First-principles data

Hf2Ni2AlAs [I-42d], +1% uniaxial strain along [001] by DD-r²SCANH -> calculated band gap 0.83 eV
Pt3Ag2Cu2 [C2/m], on the lattice of Co3Ag2Cu2 by HSE -> calculated band gap 0.00 eV
Ba3SrMg4 [P4/mmm], -1.5% uniaxial strain along [001] by GGA-PBEsol -> calculated band gap 0.00 eV
GaPtMg2O6 [R3] by GGA-PBEsol -> calculated band gap 0.00 eV
AlOCl, 2D sheet by HSEsol -> calculated band gap 7.45 eV
ZnSn2MgO4 [Pmm2] by HLE16 -> calculated band gap 1.52 eV
C8H10N2 [P21/c], at 8 GPa by GW (G₀W₀@PBEsol) -> calculated band gap 8.05 eV
ordered Mg0.25Cd0.75Te [P-4m2] by PBEsol+D3(BJ) -> calculated band gap 0.92 eV
CoPbS2 [P4/nmm], nonmagnetic calculation by HSE -> calculated band gap 0.00 eV
HfZrSr2O6 [Fm-3m], lattice parameters set to Sr2ZrTiO6 values by HISS -> calculated band gap 6.12 eV
CaCd5Se6 [C2/m] by M11 -> calculated band gap 5.82 eV
SnIn2 [Fm-3m], lattice parameters set to In2Ge values by SCAN -> calculated band gap 0.00 eV
AlCu2Nb [P4/mmm] by rSCAN -> calculated band gap 0.00 eV
CSe2 [P-3m1] by HSE -> calculated band gap 0.00 eV
Bi2Ba3P4 [C2/c], lattice parameters set to Ba3In2P4 values by GGA-PBEsol -> calculated band gap 0.00 eV
CdAgCsS2 [I-4m2] by RS-DDH -> calculated band gap 2.27 eV [experiment: CdAgCsS2 (alloy, I4/mmm): band gap = 2.42 eV (diffuse reflectance)]
Na3Sr3Sb2Bi [P-62m] by DFT-LDA -> calculated band gap 0.76 eV
Ag5Ti2 [R-3m], at p = 12 GPa by r²SCAN -> calculated band gap 0.00 eV
ordered Al0.75Ga0.25O [C2], (001) plane strained biaxially by -1% by HSE -> calculated band gap 3.22 eV
XeF4 [I4/m], at p = 4 GPa by RS-DDH+SOC -> calculated band gap 6.17 eV
Ni3Se4 [Fd-3m], (001) plane strained biaxially by +1.5% by HSE -> calculated band gap 0.00 eV [experiment: unstrained Ni3Se4 (C2/m): band gap = 0 eV (metallic, no gap)]
YNiAl4Ga2 [R-3m] by HSE -> calculated band gap 0.00 eV
CsCl-type InRh [Pm-3m] by PBEsol+DMFT -> calculated band gap 0.00 eV
Cd7Gd3 [Cmmm] by HSEsol -> calculated band gap 0.00 eV